Task: estimate the r²SCAN result for TaV3P2 [No. 107].
Answer: mean atomic volume 13.4 Å³ per atom

Task: estimate the HSE06+D3(BJ) result for As2S2Se [No. 160] (using the Sb2S2Se cell parameters).
Answer: theoretical energy band gap 0.63 eV
Experiment gives unstrained As2S2Se (amorphous) an optical gap of 2.1 eV.

Q: What does HSE12 give for In5P4Sb [No. 119] ((001) plane strained biaxially by -3%, remaining dimensions unchanged)?
A: The theoretical energy band gap is 1.21 eV.

Task: estimate the GGA-PBEsol result for Sc3SnTe2 [No. 71].
Answer: K_0 68 GPa

Q: What does r²SCAN give for BeZn3S2TeSe [No. 38]?
A: The mass per unit volume is 4.696 g/cc, the mean NN distance is 2.304 Å, the unit-cell edge length a is 3.921 Å, the b-axis lattice constant is 7.776 Å, the c is 11.04 Å and the mean separation ⟨d⟩ between selenium and its 4 closest neighbors is 2.424 Å.

Q: What does SevenNet-0 (machine-learned potential) give for MgY3C [No. 221] (uniaxial strain ∥ [110]: +1%) (remark: without LO-TO splitting)?
A: The highest Γ-point phonon frequency is 339 cm^-1.

Task: estimate the LDA result for Pt5ZnSe [P4/mmm].
Answer: density of states within about 0.2 eV of the Fermi energy 0.455 states/eV per atom

Q: What does HISS give for rock-salt TiC (uniaxial strain ∥ [111]: -1%)?
A: The mean atomic volume is 9.8 Å³ per atom.
Experimentally, unstrained TiC (Fm-3m) has a volume of 10.13 Å³/atom (diffraction).